## Fe (space group Im-3m, no. 229)
DFT (r2SCAN) results
remark: doubtful
cell volume per atom: 12 A^3/atom
expt.: volume 11.76 Å³/atom (298 K, diffraction)

## Cd1 O2 Zn1 (space group R3m, no. 160)
DFT (PBE) results
cell volume per atom: 15 A^3/atom

## Al2 Co3 Pt3 (space group Fmmm, no. 69), antiferromagnetic order between adjacent (001) planes
DFT (r2SCAN) results
cell volume per atom: 13 A^3/atom

## Mn1 Te2 Zr6 (space group P-62m, no. 189), (10-10) in-plane biaxial strain of +3%
DFT (PBE) results
cell volume per atom: 22 A^3/atom

## Ga5P3As2 (space group R3m)
PET-MAD-S 1.6 (machine-learned potential) results
cell volume per atom: 21 A^3/atom

## L11 CuPt (space group R-3m)
DFT (PBEsol) results
cell volume per atom: 13 A^3/atom

## rock-salt AgCl (space group Fm-3m, no. 225), relaxed from the rocksalt structure
MACE-MPA-0+D3(BJ) (machine-learned potential) results
cell volume per atom: 21 A^3/atom
expt.: volume 21.33 Å³/atom (diffraction)

## Th2As2SeS (space group P21/m), at 3 GPa
DFT (r2SCAN) results
cell volume per atom: 23 A^3/atom

## Heusler ScAg2In
revTPSS results
cell volume per atom: 19 A^3/atom
expt.: volume 18.97 Å³/atom (diffraction)

## Ge1 O6 Sb2 (space group P-31m, no. 162)
DFT (PBEsol) results
cell volume per atom: 13 A^3/atom

## Li1 Mg14 Mn1 O16 (space group P4/mmm, no. 123)
SevenNet-l3i5 (machine-learned potential) results
cell volume per atom: 10 A^3/atom

## Te1 Zn1 (space group P6422, no. 181)
revPBE results
cell volume per atom: 28 A^3/atom
expt.: Te1 Zn1 (F-43m): volume 28.22 Å³/atom (diffraction)

## Cd1 Se2 Zn1 (space group R3m, no. 160)
DFT (PBEsol) results
cell volume per atom: 25 A^3/atom

## Gd1 O3 Ti1 (space group Pm-3m, no. 221)
MACE-MPA-0 (machine-learned potential) results
cell volume per atom: 12 A^3/atom

## Fe1 La2 S6 Zr1 (space group Fm-3m, no. 225)
MACE-MPA-0 (machine-learned potential) results
cell volume per atom: 22 A^3/atom

## Cd1 Se2 Te2 Zn3 (space group Pm, no. 6), (001) in-plane biaxial strain of -1.2%
Stillinger-Weber (force field) results
cell volume per atom: 26 A^3/atom

## Cu2 Pt1 (space group P-3m1, no. 164), (0001) in-plane biaxial strain of +0.5%
PET-MAD-S 1.6 (machine-learned potential) results
cell volume per atom: 13 A^3/atom

## Pb2TiNbO6 (space group P4/mmm), at 20 GPa
DFT (PBE) results
cell volume per atom: 12 A^3/atom

## pyrite-type PtP2, (001) in-plane biaxial strain of -1.5%
DFT (r2SCAN) results
cell volume per atom: 15 A^3/atom
expt.: unstrained PtP2 (Pa-3): volume 15.40 Å³/atom (diffraction)

## SnWO5 (space group Pm), -0.5% biaxial strain in the (001) plane
DFT (PBEsol) results
cell volume per atom: 14 A^3/atom

## Co1 Ge1 Pd1 Si1 (space group Pmn21, no. 31)
DFT (PBE) results
cell volume per atom: 14 A^3/atom

## O8 Pb5 Zn3 (space group Imm2, no. 44)
DFT (PBEsol) results
cell volume per atom: 19 A^3/atom

## tetragonal perovskite BaTiO3
DFT (LDA) results
cell volume per atom: 12 A^3/atom
expt.: volume 12.81 Å³/atom (298 K, diffraction)

## Bi2FeAlO6 (space group P4/mmm), at 1.5 GPa
DFT (PBEsol) results
cell volume per atom: 11 A^3/atom